DFT results

| compound | space group | system | method | remark | result | measured |
|---|---|---|---|---|---|---|
| NaMn3O2F6 | P21/c | - | PBE+U | - | lattice parameter along the a axis 5.760 Å; unit-cell edge length b 4.985 Å; lattice parameter c 10.39 Å; lattice parameter β (conventional cell) 96.20 degrees | - |
| copper monoxide (CuO) | P63/mmc | pressure: 1 GPa | PBE+D3(BJ) | - | lattice parameter along the a axis 3.203 Å; lattice parameter c 16.59 Å; crystal density 5.377 g cm⁻³; average nearest-neighbor distance ⟨d_NN⟩ 1.850 Å; smallest first-neighbour distance of oxygen 1.849 Å; distance from O to its farthest first-shell neighbor 1.850 Å | CuO (tenorite, C2/c) at ambient pressure: density 6.509 g/cm³ (299 K, X-ray density) |
| Eu2NdMn6Si6 | I4/mmm | - | PBE+U | - | lattice parameter along the a axis 3.979 Å; lattice parameter c 31.94 Å | - |
| InGaAsSb | Pmm2 | +1.2% (001) biaxial strain | PBE | - | lattice parameter along the a axis 4.413 Å; unit-cell edge length b 4.449 Å; lattice parameter c 6.156 Å; crystal density 5.239 g cm⁻³; average nearest-neighbor distance ⟨d_NN⟩ 2.639 Å; smallest first-neighbour distance of gallium 2.584 Å | - |
| lead zirconate titanate 50/50 (Pb2ZrTiO6) | Pmm2 | - | PBEsol | - | lattice parameter along the a axis 4.008 Å; unit-cell edge length b 7.933 Å; lattice parameter c 4.265 Å; crystal density 7.953 g cm⁻³; average nearest-neighbor distance ⟨d_NN⟩ 2.034 Å; smallest first-neighbour distance of lead 2.480 Å | - |
| HfTiTaN3 | P-3m1 | +0.75% (0001) biaxial strain | LDA | - | lattice parameter along the a axis 3.087 Å; lattice parameter c 14.92 Å; crystal density 12.12 g cm⁻³; average nearest-neighbor distance ⟨d_NN⟩ 2.159 Å; smallest first-neighbour distance of tantalum 2.165 Å; distance from Ta to its farthest first-shell neighbor 2.187 Å | - |
| Hf2Zr5N7 | C2/m | +2.4% (010) biaxial strain | PBEsol | - | lattice parameter along the a axis 10.91 Å; unit-cell edge length b 3.153 Å; lattice parameter c 9.846 Å; crystal density 8.979 g cm⁻³; average nearest-neighbor distance ⟨d_NN⟩ 2.263 Å; smallest first-neighbour distance of nitrogen 2.235 Å | - |
| ScBP2 | Amm2 | at 8 GPa | PBEsol | - | lattice parameter along the a axis 16.73 Å; unit-cell edge length b 5.191 Å; lattice parameter c 5.202 Å; crystal density 3.461 g cm⁻³; average nearest-neighbor distance ⟨d_NN⟩ 2.018 Å; smallest first-neighbour distance of boron 1.816 Å | - |
| CaNi2P2 | I4/mmm | - | PBEsol | - | lattice parameter along the a axis 3.862 Å; lattice parameter c 9.259 Å; crystal density 5.275 g cm⁻³; average nearest-neighbor distance ⟨d_NN⟩ 2.398 Å; smallest first-neighbour distance of calcium 2.962 Å; distance from Ca to its farthest first-shell neighbor 3.015 Å | a = 3.916, c = 9.363 Å |
| CoNiSi4 | R-3m | - | PBE | - | lattice parameter along the a axis 3.805 Å; lattice parameter c 18.67 Å; crystal density 4.894 g cm⁻³; average nearest-neighbor distance ⟨d_NN⟩ 2.311 Å | - |
| BaSrTi2Se6 | P4/mmm | at 2 GPa | PBE | - | lattice parameter along the a axis 5.005 Å; lattice parameter c 9.989 Å; crystal density 5.274 g cm⁻³; average nearest-neighbor distance ⟨d_NN⟩ 2.701 Å; smallest first-neighbour distance of titanium 2.484 Å; distance from Ti to its farthest first-shell neighbor 2.510 Å | - |
| IrMoO4 | Cmmm | pressure: 10 GPa | PBE | not the ground state | lattice parameter along the a axis 6.385 Å; unit-cell edge length b 6.447 Å; lattice parameter c 3.141 Å; crystal density 9.045 g cm⁻³; average nearest-neighbor distance ⟨d_NN⟩ 1.962 Å; smallest first-neighbour distance of oxygen 1.941 Å | - |
| ordered Hf0.5Ti0.5Te2 | P-3m1 | - | rev-vdW-DF2 | - | lattice parameter along the a axis 3.847 Å; lattice parameter c 13.20 Å; crystal density 7.232 g cm⁻³; average nearest-neighbor distance ⟨d_NN⟩ 2.827 Å | - |
| cadmoselite (cadmium(II) selenide) | - | under uniaxial strain of +1.5% in the [11-20] direction | LDA | - | lattice parameter along the a axis 4.251 Å; lattice parameter c 6.936 Å; crystal density 5.791 g cm⁻³; average nearest-neighbor distance ⟨d_NN⟩ 2.608 Å; smallest first-neighbour distance of selenium 2.608 Å; distance from Se to its farthest first-shell neighbor 2.615 Å | unstrained CdSe (P63mc): density 5.74 g/cm³ (300 K); unstrained CdSe (wurtzite, P63mc): a = 4.3, c = 7.007 Å |
| Sr3Pt2O7 | C2/m | - | PBEsol | doubtful | lattice parameter along the a axis 5.449 Å; unit-cell edge length b 5.733 Å | - |
| MnCo7 | P4/mmm | -2.4% (001) biaxial strain | PBEsol | - | lattice parameter along the a axis 3.385 Å; lattice parameter c 7.096 Å; crystal density 9.549 g cm⁻³; average nearest-neighbor distance ⟨d_NN⟩ 2.393 Å; smallest first-neighbour distance of cobalt 2.393 Å; distance from Co to its farthest first-shell neighbor 2.457 Å | - |
| zinc-blende GaN | F-43m | - | PBE | - | lattice parameter along the a axis 4.552 Å; crystal density 5.895 g cm⁻³; average nearest-neighbor distance ⟨d_NN⟩ 1.971 Å | a = 4.52 Å (β), density 6.08 g/cm³ (zincblende) |
| HfCo6Ge6 | P6/mmm | under uniaxial strain of -1% in the [11-20] direction | PBEsol | - | lattice parameter along the a axis 4.976 Å; lattice parameter c 7.701 Å; crystal density 9.794 g cm⁻³; average nearest-neighbor distance ⟨d_NN⟩ 2.424 Å; smallest first-neighbour distance of germanium 2.392 Å; distance from Ge to its farthest first-shell neighbor 2.616 Å | - |
| K4ZnP2 | R-3m | +1% (0001) biaxial strain | PBE | - | lattice parameter along the a axis 5.713 Å; lattice parameter c 26.18 Å; crystal density 1.910 g cm⁻³; average nearest-neighbor distance ⟨d_NN⟩ 2.851 Å; smallest first-neighbour distance of zinc 2.224 Å; distance from Zn to its farthest first-shell neighbor 2.224 Å | unstrained K4ZnP2 (R-3m): a = 5.664 Å (single crystal, single-crystal X-ray diffraction) |
| Ga2AlPSb2 | P3m1 | - | r2SCAN | - | lattice parameter along the a axis 4.193 Å; lattice parameter c 10.31 Å; crystal density 4.665 g cm⁻³; average nearest-neighbor distance ⟨d_NN⟩ 2.510 Å; smallest first-neighbour distance of antimony 2.606 Å; distance from Sb to its farthest first-shell neighbor 2.665 Å | - |
| Sn2HF | P-4m2 | pressure: 6 GPa | PBE | - | lattice parameter along the a axis 3.165 Å; lattice parameter c 6.806 Å; crystal density 6.269 g cm⁻³; average nearest-neighbor distance ⟨d_NN⟩ 2.252 Å; mean distance between the tin site and the 4 closest atoms 2.328 Å | - |
| aluminum orthoniobate (AlNbO4) | P-4m2 | pressure: 5 GPa | PBEsol | - | lattice parameter along the a axis 3.359 Å; lattice parameter c 5.060 Å; crystal density 5.349 g cm⁻³; average nearest-neighbor distance ⟨d_NN⟩ 1.895 Å; smallest first-neighbour distance of niobium 1.896 Å; distance from Nb to its farthest first-shell neighbor 1.896 Å | - |
| Zr4AlPb | P-6m2 | - | PBEsol | - | lattice parameter along the a axis 4.983 Å; lattice parameter c 5.889 Å; crystal density 7.854 g cm⁻³; average nearest-neighbor distance ⟨d_NN⟩ 2.876 Å | - |
| Pd5PbGe | R3m | - | PBE | - | lattice parameter along the a axis 4.549 Å; lattice parameter c 20.89 Å; crystal density 10.80 g cm⁻³; average nearest-neighbor distance ⟨d_NN⟩ 2.577 Å | - |